| Crystal | Space group | System | Functional | Result | observed |
|---|---|---|---|---|---|
| Ruddlesden-Popper Sr₂TiO₄ | I4/mmm | point defect Er_Sr, 1 in every 10 substituted | DFT-PBEsol | lattice constant a 3.869 Å; lattice constant c 12.40 Å; mean dopant–neighbour distance over the 9 closest atoms 2.564 Å; relative change in volume per atom -0.858 % | - |
| Ni15In4Sn | P4/mmm | Ga substituting for In (site 2 of 2), 25% Ga | DFT-PBEsol | lattice constant a 3.661 Å; lattice constant c 18.17 Å; mean dopant–neighbour distance over the 12 closest atoms 2.507 Å; relative change in volume per atom -2.390 % | - |
| hexagonal Si3 Ti5 | P6₃/mcm | - | DFT-r2SCAN | lattice constant a 7.445 Å; lattice constant c 5.113 Å | a = 7.465, c = 5.162 Å (Mn5Si3 type) |
| MgNi4Ga3 | R-3m | - | DFT-r2SCAN | lattice constant a 4.106 Å; lattice constant c 20.16 Å | - |
| orthorhombic Cr1 N3 Zr2 | Immm | - | DFT-r2SCAN | lattice constant a 3.148 Å; unit cell dimension b 4.532 Å; lattice constant c 9.454 Å; crystal density 6.809 g cm⁻³; average nearest-neighbor distance 2.181 Å; smallest interatomic separation 2.170 Å | - |
| monoclinic Ge11 Sn1 | C2 | point defect B_Ge (site 4 of 6), 1 in every 22 substituted | DFT-r2SCAN | lattice constant a 8.467 Å; unit cell dimension b 8.508 Å; lattice constant c 6.941 Å; mean dopant–neighbour distance over the 4 closest atoms 2.197 Å; relative change in volume per atom -3.694 % | - |
| orthorhombic C1 Fe2 P1 Sc1 | Cmcm | - | DFT-r2SCAN | lattice constant a 3.487 Å; unit cell dimension b 10.23 Å; lattice constant c 6.476 Å; crystal density 5.740 g cm⁻³; average nearest-neighbor distance 1.976 Å; average nearest-neighbor distance for iron atoms 1.742 Å | - |
| Cu2HgGeSe2Te2 | C2 | Cl substituting for Te, 1 in 8 | DFT-r2SCAN | lattice constant a 12.96 Å; unit cell dimension b 5.980 Å; lattice constant c 5.901 Å; mean dopant–neighbour distance over the 4 closest atoms 2.691 Å; relative change in volume per atom -0.502 % | - |
| orthorhombic ordered In₀.₅Ga₀.₅As₀.₆₂₅Sb₀.₃₇₅ | Amm2 | - | DFT-r2SCAN | lattice constant a 4.276 Å; unit cell dimension b 8.583 Å; lattice constant c 24.30 Å | - |
| rhombohedral Fe5 Mn1 Ni1 | R3m | - | DFT-r2SCAN | lattice constant a 2.558 Å; lattice constant c 44.20 Å | - |
| B3 BeTe | - | - | DFT-r2SCAN | lattice constant a 5.657 Å | a = 5.626 Å (sphalerite, 298 K) |
| rhombohedral F6 Mg1 Pb1 | R3̄ | point defect Bi_Pb, 1 in every 4 substituted | DFT-r2SCAN | lattice constant a 5.197 Å; lattice constant c 14.23 Å; mean dopant–neighbour distance over the 6 closest atoms 2.132 Å; relative change in volume per atom 0.937 % | - |
| Nb3Bi | Pm-3n | Sn substituting for Bi, 1 in 8 | DFT-r2SCAN | lattice constant a 5.346 Å; mean dopant–neighbour distance over the 12 closest atoms 2.963 Å; relative change in volume per atom -0.304 % | - |
| orthorhombic Al6 Fe1 | Cmcm | point defect Sn_Al (site 1 of 3), 1 in every 24 substituted | DFT-r2SCAN | lattice constant a 7.393 Å; unit cell dimension b 6.443 Å; lattice constant c 8.801 Å; mean dopant–neighbour distance over the 11 closest atoms 2.832 Å; relative change in volume per atom 2.092 % | - |
| tetragonal Cl1 N1 U1 | P4/nmm | point defect O_N, 1 in every 8 substituted | DFT-PBEsol | lattice constant a 3.826 Å; lattice constant c 6.938 Å; mean dopant–neighbour distance over the 4 closest atoms 2.276 Å; relative change in volume per atom 0.150 % | - |
| tetragonal Al5 Co4 Ti1 | P4/mmm | point defect Pd_Co (site 2 of 2), 1 in every 16 substituted | DFT-r2SCAN | lattice constant a 2.823 Å; mean dopant–neighbour distance over the 8 closest atoms 2.528 Å; relative change in volume per atom 1.299 % | - |
| HMnOCl | Cmc21 | - | DFT-r2SCAN | lattice constant a 3.490 Å; unit cell dimension b 6.032 Å; lattice constant c 10.29 Å | - |
| DyFe4Si2 | P42/mnm | - | DFT-PBEsol | lattice constant a 6.953 Å; lattice constant c 3.706 Å; crystal density 8.194 g cm⁻³; average nearest-neighbor distance 2.394 Å; smallest interatomic separation 2.331 Å | a = 7.169 Å (single crystal, single-crystal X-ray diffraction) |
| rhombohedral Al5 Mo1 | R3̄c | point defect Si_Al (next to 9 Al and 3 Mo), 1 in every 40 substituted | DFT-r2SCAN | lattice constant a 4.893 Å; lattice constant c 26.21 Å; mean dopant–neighbour distance over the 12 closest atoms 2.759 Å; relative change in volume per atom -0.412 % | - |
| triclinic B2 Na2 Se7 | P1̄ | point defect Sr_Na, 1 in every 8 substituted | DFT-r2SCAN | lattice constant a 6.725 Å; unit cell dimension b 8.283 Å; lattice constant c 11.25 Å; mean dopant–neighbour distance over the 10 closest atoms 3.403 Å; relative change in volume per atom 0.853 % | - |
| YScAs2O8 | I-4m2 | - | DFT-HSE06 | lattice constant a 6.920 Å; lattice constant c 6.180 Å | - |
| orthorhombic Ag1 N1 O3 | P2₁2₁2 | - | DFT-HSE06 | lattice constant a 4.025 Å; unit cell dimension b 6.683 Å; lattice constant c 5.220 Å; crystal density 4.018 g cm⁻³; average nearest-neighbor distance 1.487 Å; mean separation ⟨d⟩ between silver and its 6 closest neighbors 2.520 Å | Ag1 N1 O3 (Pbca): density 4.35 g/cm³ (298 K) |
| M-YTaO₄ | C2/c | point defect Ge_Ta, 1 in every 4 substituted | DFT-r2SCAN | lattice constant a 7.107 Å; unit cell dimension b 10.98 Å; lattice constant c 5.064 Å; mean dopant–neighbour distance over the 4 closest atoms 1.781 Å; relative change in volume per atom -0.530 % | - |
| monoclinic As2 Be1 | C2/c | - | DFT-r2SCAN | lattice constant a 10.70 Å; unit cell dimension b 10.70 Å; lattice constant c 8.358 Å; lattice angle β of the conventional cell 108.6 deg | - |